Simulation summary

crystal	symmetry	case	theory	remark	result	experimental value
BaGa4Se7	Pc	-	optB86b-vdW	-	calculated minimum direct energy gap 1.50 eV	band gap 2.91 eV (80 K)
NaB15	Imma	-	vdW-DF-cx	-	V/N 7.9 A^3/atom	volume 7.92 Å³/atom (diffraction)
rutile GeO2	P42/mnm	-	vdW-DF2	-	cell length a 4.568 Å; lattice parameter c 2.966 Å	a = 4.396 Å (298 K, X-ray powder diffraction)
La4Cu6MnS10	P-1	-	HSE06+D3	D3 may have made this false	calculated minimum direct energy gap 2.49 eV	-
β-Ga2O3	C2/m	-	DFT-r2SCAN	-	clamped-ion dielectric permittivity ε(∞) 3.77	electronic permittivity 3.72 (square of refractive index)
Sr2CaWO6	P21/c	-	revPBE+D3	-	formation energy from the elements -2.82 eV atom⁻¹	-
SbSeI	Pnma	on the r2SCAN+rVV10 structure	HSE06 with spin-orbit coupling	-	calculated band gap 1.81 eV	band gap 1.7 eV
Yb2Ti2O7	Fd-3m	-	LAK	-	incompressibility 201 GPa	bulk modulus 219 GPa (high-pressure X-ray diffraction)
Mn3Sn	P63/mmc	-	DFT-r2SCAN	-	E_coh 3.26 eV atom⁻¹	-
zinc-blende InP	F-43m	-	LAK	-	calculated minimum direct energy gap 1.29 eV	band gap 1.35 eV (sphalerite, at Γ)
Pd	-	-	optB88-vdW	-	cell length a 3.941 Å	a = 3.89 Å (fcc)
Ti2AlN	P63/mmc	-	HSE06+D3	-	formation energy from the elements -1.33 eV atom⁻¹	-
D03 Fe3Ga	-	-	DFT-PBEsol	-	isotropic modulus of rigidity 75.1 GPa; isotropic Young's modulus 201 GPa; Poisson's ratio of a randomly oriented polycrystal 0.337; stiffness matrix element C11 238 GPa; stiffness matrix element C12 190 GPa; stiffness matrix element C13 190 GPa	-
cubic BAs	F-43m	-	DFT (LDA)	of the electrons alone, at long wavelengths	RI 3.11; birefringence 0.000	refractive index 3.29 (at 657 nm, Fabry-Perot interference)
MgAl2O4 spinel	Fd-3m	-	r²SCAN0	-	formation energy from the elements -3.33 eV atom⁻¹	formation enthalpy -2300.3 kJ/mol, or -3.4059 eV/atom (spinel, 298 K, assessed for consistency with phase equilibria)
TlAsSe2	P21/c	on the r2SCAN+rVV10 structure	LC-ωPBE	-	calculated minimum direct energy gap 5.52 eV	-